crystal  space group  method  cell volume per atom [Å3/atom]  lab value
zinc-blende Sn0.5Ge0.5  -  revPBE  31.4  -
ordered TiNiSi0.25Ge0.75  Pm, no. 6  DFT (PBE)  13.8  -
In2GaAl3P5N  P31m, no. 157  DFT (PBE)  20.3  -
ordered Ga2P0.5Sb0.5Bi  I-42m, no. 121  PET-MAD-S 1.6 (machine-learned potential)  27.9  -
Ag2CuSn  Pmmn  PET-MAD-S 1.6 (machine-learned potential)  17.3  -
wurtzite cadmium telluride  -  Stillinger-Weber (force field)  34.4  CdTe (F-43m): volume 34.01 Å³/atom (diffraction)
Mg7CdS4Te2Se2  Pm  DFT (PBEsol)  26.1  -
In2GaSb3  I-4m2, no. 119  MACE-MPA-0 (machine-learned potential)  33.9  -
SnPbGe2Si2  Cm, no. 8  MACE-MPA-0 (machine-learned potential)  26.6  -
platinum ditelluride (PtTe2)  C2/m, no. 12  optB88-vdW  27.0  PtTe2 (P-3m1): volume 24.43 Å³/atom (diffraction)
Al2NAs  P3m1, no. 156  DFT-LDA  15.5  -
body-centered cubic nickel  -  DFT (PBEsol)  10.4  Ni (Fm-3m): volume 10.94 Å³/atom (293 K, diffraction)
ordered PtGe0.5Si0.5  Pmc21, no. 26  DFT (PBE)  16.2  -
ordered In0.25Ga0.25Al0.5Sb0.5As0.5  Pm, no. 6  DFT-LDA  26.4  -
CdI2-type MgBr2  P-3m1  PET-OMAD-S+D3(BJ) (machine-learned potential)  24.7  -
dititanium nitride (Ti2N)  I41/amd, no. 141  DFT-LDA  12.0  volume 12.58 Å³/atom (diffraction)
ordered In1.5Ga0.5O3  R3, no. 146  SevenNet-0 (machine-learned potential)  12.4  -
ordered Cd0.5Zn0.5Al1.5Ga0.5O4  R3m, no. 160  DFT-LDA  10.0  -
Ta5NbC6  C2/m  DFT (PBEsol)  11.0  -
Mg3ZnS4  Cmmm  DFT (PBEsol)  17.0  -
fcc Ca  Fm-3m  SevenNet-l3i5 (machine-learned potential)  42.3  volume 43.63 Å³/atom (299 K, diffraction)
Pt2Co2Cu11Ni  I4/mmm, no. 139  PET-OMat-S (machine-learned potential)  12.2  -
ordered Hf0.5Ti0.5Ta2NbC4  P-1, no. 2  r2SCAN meta-GGA  11.2  -
In2Al2As2PSb  Amm2  PET-OMAD-S (machine-learned potential)  26.2  -
TiFeO3  R32  DFT (PBE)  10.5  TiFeO3 (R-3): volume 10.53 Å³/atom (diffraction)
ScInAl2O6  R3, no. 146  DFT (PBEsol)  10.0  -
D022-TiGa3  I4/mmm, no. 139  DFT (PBE)  16.0  volume 15.75 Å³/atom (diffraction)
ordered Hg0.5Mg0.5Se0.5Te0.5  R3m, no. 160  DFT (PBE)  31.9  -
Ag3In4Bi  Pm, no. 6  r2SCAN+rVV10  23.4  -
ZrPtNiSi2  F222, no. 22  MACE-MPA-0 (machine-learned potential)  14.8  -
Nb4CN  P21/m, no. 11  PET-OMAD-S (machine-learned potential)  13.6  -
orthorhombic platinum monogermanide  -  PET-OMat-S (machine-learned potential)  16.8  volume 16.08 Å³/atom (diffraction)